Computed values

Formula  Symmetry  System  Functional  Result  expt.
SrCaO2  R-3m  under 4 GPa pressure  rigid-ion Morse (force field)  elastic tensor component C44 84.10 GPa  -
rocksalt lanthanum monoselenide  -  -  GGA-PBEsol  elastic tensor component C44 13.08 GPa; polycrystalline Poisson's ratio ν (Hill average) 0.323; longitudinal acoustic velocity (polycrystalline average) 4.283 km s⁻¹; polycrystalline shear wave velocity 2.192 km s⁻¹; θD from the mean sound velocity 241.4 K  Debye temperature 231 K (NaCl type, calorimetric, from specific heat at helium temperatures)
copper(I) aluminate (CuAlO2)  R3m  -  rigid-ion Morse (force field)  elastic tensor component C44 36.80 GPa; polycrystalline Poisson's ratio ν (Hill average) 0.396; longitudinal acoustic velocity (polycrystalline average) 6.993 km s⁻¹; polycrystalline shear wave velocity 2.902 km s⁻¹; θD from the mean sound velocity 464.0 K  -
LiNiO2  P4/mmm  on the lattice of LiTiO2  CHGNet 0.3.0 (machine-learned potential)  elastic tensor component C44 43.97 GPa; polycrystalline Poisson's ratio ν (Hill average) 0.323; longitudinal acoustic velocity (polycrystalline average) 5.775 km s⁻¹; polycrystalline shear wave velocity 2.955 km s⁻¹; θD from the mean sound velocity 477.0 K  -
Fe5Pd  P-3m1  -  EAM (force field)  elastic tensor component C44 37.39 GPa; polycrystalline Poisson's ratio ν (Hill average) 0.349; longitudinal acoustic velocity (polycrystalline average) 4.520 km s⁻¹; polycrystalline shear wave velocity 2.177 km s⁻¹; θD from the mean sound velocity 314.1 K  -
CaMg2Sb2  P-3m1  cell parameters taken from CaMg2Bi2  PET-OMAD-S (machine-learned potential)  elastic tensor component C44 23.06 GPa; polycrystalline Poisson's ratio ν (Hill average) 0.204; longitudinal acoustic velocity (polycrystalline average) 4.083 km s⁻¹; polycrystalline shear wave velocity 2.489 km s⁻¹; θD from the mean sound velocity 265.0 K  unstrained CaMg2Sb2 (P-3m1): longitudinal speed of sound 4.33 km/s (polycrystal), transverse speed of sound 2.716 km/s (polycrystal)
ScMnNi4In2  R-3m  -  MACE-MPA-0 (machine-learned potential)  elastic tensor component C44 29.82 GPa  -
Ga5AlP5Sb  P3m1  cell parameters taken from Ga5AlAs5Sb  PET-OMat-S (machine-learned potential)  elastic tensor component C44 33.85 GPa  -
In5Sb4Bi  R3m  -  PET-OMAD-S+D3(BJ) (machine-learned potential)  elastic tensor component C44 17.20 GPa; polycrystalline Poisson's ratio ν (Hill average) 0.299; longitudinal acoustic velocity (polycrystalline average) 3.304 km s⁻¹; polycrystalline shear wave velocity 1.771 km s⁻¹; θD from the mean sound velocity 181.8 K  -
TaBGe2  P3m1  -  PET-OMat-S (machine-learned potential)  elastic tensor component C44 31.13 GPa; polycrystalline Poisson's ratio ν (Hill average) 0.333; longitudinal acoustic velocity (polycrystalline average) 4.188 km s⁻¹; polycrystalline shear wave velocity 2.093 km s⁻¹; θD from the mean sound velocity 269.6 K  -
Cd2In3GaO8  R-3m  -  MACE-MPA-0 (machine-learned potential)  elastic tensor component C44 41.81 GPa  -
Ni4CdGe  P-6m2  -  PET-OMat-S (machine-learned potential)  elastic tensor component C44 11.25 GPa; polycrystalline Poisson's ratio ν (Hill average) 0.420; longitudinal acoustic velocity (polycrystalline average) 4.556 km s⁻¹; polycrystalline shear wave velocity 1.688 km s⁻¹; θD from the mean sound velocity 243.4 K  -
Nb2Mo2O11  R-3m  -  SevenNet-l3i5+D3(BJ) (machine-learned potential)  elastic tensor component C44 18.25 GPa; polycrystalline Poisson's ratio ν (Hill average) 0.273  -
Cd2SeTe  R3m  -  bond-order (force field)  elastic tensor component C44 18.48 GPa  -
hexagonal La2O3  P-3m1  -  SevenNet-l3i5 (machine-learned potential)  elastic tensor component C44 50.71 GPa; polycrystalline Poisson's ratio ν (Hill average) 0.370; longitudinal acoustic velocity (polycrystalline average) 4.863 km s⁻¹; polycrystalline shear wave velocity 2.211 km s⁻¹; θD from the mean sound velocity 290.8 K  Debye temperature 433 K
PdCo2Si6  P-3m1  -  MACE-MPA-0 (machine-learned potential)  elastic tensor component C44 55.41 GPa  -
CsLaSb2O7  P4/mmm  -  SevenNet-l3i5 (machine-learned potential)  elastic tensor component C44 21.11 GPa; polycrystalline Poisson's ratio ν (Hill average) 0.275; longitudinal acoustic velocity (polycrystalline average) 4.615 km s⁻¹; polycrystalline shear wave velocity 2.572 km s⁻¹; θD from the mean sound velocity 335.7 K  -
CdZnS2  P3m1  cell parameters taken from CdZnSe2  Stillinger-Weber (force field)  elastic tensor component C44 32.22 GPa  -
Li8TiO6  P63cm  -  PET-OMat-S (machine-learned potential)  elastic tensor component C44 57.60 GPa; polycrystalline Poisson's ratio ν (Hill average) 0.228; longitudinal acoustic velocity (polycrystalline average) 7.756 km s⁻¹; polycrystalline shear wave velocity 4.601 km s⁻¹; θD from the mean sound velocity 710.3 K  -
CeRhHg2In3  P-4m2  -  MACE-MPA-0 (machine-learned potential)  elastic tensor component C44 39.33 GPa  -
ScGa2AlS6  R3  -  SevenNet-l3i5+D3(BJ) (machine-learned potential)  elastic tensor component C44 24.34 GPa; polycrystalline Poisson's ratio ν (Hill average) 0.363; longitudinal acoustic velocity (polycrystalline average) 5.968 km s⁻¹; polycrystalline shear wave velocity 2.769 km s⁻¹; θD from the mean sound velocity 351.7 K  -
Al4Sb2AsP  P-42m  -  PET-MAD-S 1.6 (machine-learned potential)  elastic tensor component C44 45.07 GPa; polycrystalline Poisson's ratio ν (Hill average) 0.261; empirical-model Hv 5.173 GPa; longitudinal acoustic velocity (polycrystalline average) 5.326 km s⁻¹; polycrystalline shear wave velocity 3.029 km s⁻¹; θD from the mean sound velocity 340.9 K  -
HfTiCN  P3m1  -  PET-MAD-S 1.6 (machine-learned potential)  elastic tensor component C44 100.5 GPa; polycrystalline Poisson's ratio ν (Hill average) 0.250; longitudinal acoustic velocity (polycrystalline average) 6.648 km s⁻¹; polycrystalline shear wave velocity 3.837 km s⁻¹; θD from the mean sound velocity 570.9 K  HfTiCN (alloy, Fm-3m): Poisson's ratio 0.21 (sound velocity)
Rb2InScSe4  I-42m  -  PET-OMat-S (machine-learned potential)  elastic tensor component C44 6.52 GPa  -
CsNaClI  R3m  -  PET-OMAD-S (machine-learned potential)  elastic tensor component C44 8.96 GPa; polycrystalline Poisson's ratio ν (Hill average) 0.350; longitudinal acoustic velocity (polycrystalline average) 2.370 km s⁻¹; polycrystalline shear wave velocity 1.139 km s⁻¹; θD from the mean sound velocity 115.1 K  -
disodium acetylide (NaC)  I41/acd  -  MACE-MPA-0 (machine-learned potential)  elastic tensor component C44 9.94 GPa; polycrystalline Poisson's ratio ν (Hill average) 0.372; longitudinal acoustic velocity (polycrystalline average) 6.564 km s⁻¹; polycrystalline shear wave velocity 2.962 km s⁻¹; θD from the mean sound velocity 379.5 K  -
HfSi5N8  I-4  -  PET-MAD-S 1.6 (machine-learned potential)  elastic tensor component C44 138.5 GPa  -
Ti4VN5  R-3m  -  MACE-MPA-0 (machine-learned potential)  elastic tensor component C44 175.6 GPa; polycrystalline Poisson's ratio ν (Hill average) 0.251; longitudinal acoustic velocity (polycrystalline average) 8.810 km s⁻¹; polycrystalline shear wave velocity 5.078 km s⁻¹; θD from the mean sound velocity 797.0 K  -
Eu2AgCuP2  P-6m2  -  MACE-MPA-0 (machine-learned potential)  elastic tensor component C44 31.53 GPa; polycrystalline Poisson's ratio ν (Hill average) 0.281; longitudinal acoustic velocity (polycrystalline average) 3.988 km s⁻¹; polycrystalline shear wave velocity 2.202 km s⁻¹; θD from the mean sound velocity 264.2 K  -
Ta2Nb2CN3  P4/mmm  -  PET-OMat-S (machine-learned potential)  elastic tensor component C44 53.24 GPa; polycrystalline Poisson's ratio ν (Hill average) 0.351; longitudinal acoustic velocity (polycrystalline average) 6.146 km s⁻¹; polycrystalline shear wave velocity 2.942 km s⁻¹; θD from the mean sound velocity 442.6 K  -
Ga3P2As  I-4m2  cell parameters taken from In3P2As  MACE-MPA-0 (machine-learned potential)  elastic tensor component C44 33.16 GPa; polycrystalline Poisson's ratio ν (Hill average) -0.022; longitudinal acoustic velocity (polycrystalline average) 4.003 km s⁻¹; polycrystalline shear wave velocity 2.861 km s⁻¹; θD from the mean sound velocity 305.1 K  -
HfZrTaN3  P-3m1  -  PET-OMat-S (machine-learned potential)  elastic tensor component C44 169.2 GPa; polycrystalline Poisson's ratio ν (Hill average) 0.313; longitudinal acoustic velocity (polycrystalline average) 5.960 km s⁻¹; polycrystalline shear wave velocity 3.111 km s⁻¹; θD from the mean sound velocity 459.1 K  -